Task: estimate the PET-OMat-S (machine-learned potential) result for ordered Mg0.5Zn0.5O in No. 123.
Answer: volume 9.9 Å³ per atom

Task: estimate the PBEsol result for Ag3Sn in No. 25.
Answer: volume 18.4 Å³ per atom
When Ag3Sn (Pmmn) is measured, the volume is 18.49 Å³/atom (diffraction).

Task: estimate the PBEsol+D3(BJ) result for AlGa2P2Sb in No. 119.
Answer: volume 22.5 Å³ per atom

Task: estimate the PBEsol result for ordered SnSe0.5S1.5 in No. 166 ((0001) plane strained biaxially by -2.4%).
Answer: volume 23.1 Å³ per atom

Q: What does PET-OMat-S (machine-learned potential) give for AlB2PAs2 in Imm2 (-1% uniaxial strain along [010])?
A: The volume is 16.0 Å³ per atom.

Task: estimate the WC result for NaCl-type strontium monoxide ((110) plane strained biaxially by -2.4%).
Answer: volume 16.3 Å³ per atom
As measured, unstrained SrO (Fm-3m) has a volume of 14.99 Å³/atom (diffraction).

Q: What does vdW-DF2 give for L12 AgPd3?
A: The volume is 17.6 Å³ per atom.

Task: estimate the PBEsol result for Pd2Pt in No. 63 ([001] axis strained uniaxially by -1.5%).
Answer: volume 14.6 Å³ per atom

Q: What does HSE06 give for aluminium monotelluride in No. 12?
A: The volume is 24.6 Å³ per atom.

Q: What does HSE06 give for Ca3O4Pt in No. 139?
A: The volume is 13.6 Å³ per atom.

Task: estimate the PBEsol result for VZn3 in No. 221.
Answer: volume 13.2 Å³ per atom
When it is measured, the volume is 14.24 Å³/atom (diffraction).

Task: estimate the PBEsol result for NbSi4V3Y4 in No. 121.
Answer: volume 18.9 Å³ per atom